First-principles data

* beta-PbO2: LDA cell volume per atom 13.8 Å^3/atom; vs experiment: volume 13.88 Å³/atom (diffraction)
* TaMnRh2 in P4/mmm: HSE06 (remark: doubtful: it relaxed to a cell whose proportions differ from the given one's by over 8%) net magnetic moment μ 0.99 μB/atom
* In2Al2PAs3 in R3m: GAM formation energy from the elements 0.05 eV per atom
* VMo3N4 in P-3m1: r²SCAN density of states within about 0.2 eV of the Fermi energy 0.405 states/eV per atom
* SnHfSi2O8 in P2/m: SOGGA conduction-band effective mass 0.50 m0
* Cu6Zn2N in Fm-3m: PBEsol lowest Γ-point phonon frequency excluding acoustic modes (imaginary reported as negative) 97.34 1/cm, e-ph coupling constant 0.660, electron mean free path (EMFP) at 300 K 3.322 nm
* Zr3RhAl3Ge2 in P-62m: r²SCAN cell volume per atom 17.3 Å^3/atom
* Ag2Al2SSe3 in C2, +1.2% uniaxial strain along [100]: PBEsol lowest Γ-point phonon frequency excluding acoustic modes (imaginary reported as negative) 24.84 1/cm
* Zr2Ir3In2 in R-3m: PET-OMat-S (machine-learned potential) cell volume per atom 19.4 Å^3/atom
* RbTlO in R3m: MACE-MPA-0 (machine-learned potential) elastic constant C44 7.15 GPa, ν (Hill average) 0.321, longitudinal acoustic velocity (polycrystalline average) 2.438 km s⁻¹, isotropic aggregate V_S 1.251 km s⁻¹, Debye temperature from elastic constants 142.0 K
* LaTa2Ir2 in I4/mmm: HSE06 B_0 164 GPa
* ScSb3SeTe5 in Pm: rVV10 calculated minimum direct band gap 0.495 eV
* BaLiSn in P63/mmc: vdW-DF-C09 (remark: without LO-TO splitting) highest phonon wavenumber at q = 0 (without LO–TO splitting) 307 1/cm
* Ga5AlN6 in Pmm2: HSE06 calculated minimum direct band gap 3.319 eV
* half-Heusler CoNbSb: MS2 formation energy from the elements -0.29 eV per atom
* CaScLi2Ga2 in P-3m1, +3% biaxial strain in the (0001) plane: PBEsol density of states within about 0.2 eV of the Fermi energy 0.656 states/eV per atom, strain energy 12.25 meV/atom, ⟨σ_∥⟩ (tension positive) 3.026 GPa
* Cd2MgSe2Te in Immm: r²SCAN calculated density 6.168 g/cm³, average nearest-neighbor distance ⟨d_NN⟩ 2.828 Å, cell parameter a 4.055 Å, cell parameter along the b axis 5.818 Å, unit-cell parameter c 12.20 Å, average distance from the Cd site to its 6 nearest neighbors 2.906 Å
* GaAlN2 in P3m1: PET-OMAD-S (machine-learned potential) arithmetic mean of the Voigt and Reuss shear moduli 105.6 GPa, polycrystalline Young's modulus (Hill) 267.3 GPa, elastic constant C11 347.8 GPa, elastic constant C12 132.0 GPa, elastic constant C13 95.12 GPa, elastic constant C33 366.9 GPa
* Sc3As2S in Immm, at 5 GPa: HSE06 cell volume per atom 18.6 Å^3/atom
* In2Ga5P3As4 in R3m: PET-OMAD-S (machine-learned potential) formation energy from the elements -0.28 eV per atom
* Li3Ta2NbO9 in Cmmm: SevenNet-l3i5 (machine-learned potential) (remark: without LO-TO splitting) highest phonon wavenumber at q = 0 (without LO–TO splitting) 937 1/cm
* chalcopyrite ZnGeP2 in I-42d, -1% biaxial strain in the (110) plane: HSEsol+SOC (remark: without LO-TO splitting) highest phonon wavenumber at q = 0 (without LO–TO splitting) 418 1/cm; vs experiment: unstrained ZnGeP2 (I-42d): highest zone-centre phonon 399 cm⁻¹ (optical phonon spectroscopy)
* SrAuZn2Sn in I4mm: SG4 formation energy from the elements -0.43 eV per atom
* Mg3S2Se in Immm: r²SCAN cell volume per atom 18.5 Å^3/atom
* Mg2Hg2Se3Te in P3m1: LDA cell volume per atom 28.2 Å^3/atom
* GeSb2Se4 in R-3m: r²SCAN+rVV10 cell volume per atom 25.7 Å^3/atom
* Ba3CdN2O in P4/mmm, on the lattice of Ba3CoN2O: PBEsol lowest Γ-point phonon frequency excluding acoustic modes (imaginary reported as negative) 48.92 1/cm
* NbInSn in Cmcm, on the lattice of ZrInSn: PBEsol calculated band gap 0.00 eV
* YCuSeTe in R-3m, on the lattice of LaCuSeTe: GW (G0W0 from r²SCAN) calculated minimum direct band gap 1.514 eV
* NbWRu6Si4 in I4/mmm: PBEsol+DMFT calculated band gap 0.00 eV
* Zn2GeSiN4 in I-42m, -3% uniaxial strain along [001]: r²SCAN mean ε_trans 1.011 %
* Ta4W5 in P-3m1: MACE-MPA-0 (machine-learned potential) (remark: without LO-TO splitting) highest phonon wavenumber at q = 0 (without LO–TO splitting) 181 1/cm